formula & symmetry & system & functional & volume [Å³/atom] & expt. \\
\hline
TlBiSe2 & R-3m & - & LAK & 32.4 & - \\
dicesium trisulfide & Cmc21, No. 36 & - & DFT-PBEsol & 33.1 & volume 34.21 Å³/atom (diffraction) \\
La2RuAlO6 & I4/m & -2.4% uniaxial strain along [001] & DFT-PBE & 11.8 & - \\
lanthanum lead carbide (La5Pb3C) & P63/mcm, No. 193 & - & PET-OMat-S (machine-learned potential) & 31.3 & - \\
Co2SiO5 & Cmc21, No. 36 & - & PBE+U & 11.4 & - \\
ordered GeS0.5Se0.5 & P21/m, No. 11 & - & DFT (LDA) & 20.5 & - \\
HfZrSi2O8 & I-4m2, No. 119 & - & DFT-PBEsol & 10.9 & - \\
Hg2PCl & R3m, No. 160 & - & DFT-PBE & 30.2 & - \\
Cu & Fm-3m & -1.5% biaxial strain in the (110) plane & PET-OMAD-S (machine-learned potential) & 11.1 & unstrained Cu (Fm-3m): volume 11.81 Å³/atom (diffraction) \\
B2 AlIr & Pm-3m & - & DFT-PBE & 13.7 & - \\
cubic perovskite lead titanate & - & - & optB88-vdW & 12.6 & PbTiO3 (P4mm): volume 12.62 Å³/atom (298 K, diffraction) \\
TlAsGe2N4 & I-4 & - & DFT-PBEsol & 13.8 & - \\